How well do first-principles methods describe Cs4Zr3Se14 (C2/c)?

Volume: measured: 31.93 Å³/atom (153 K, diffraction) | calculated: r²SCAN+rVV10 31.96 Å³/atom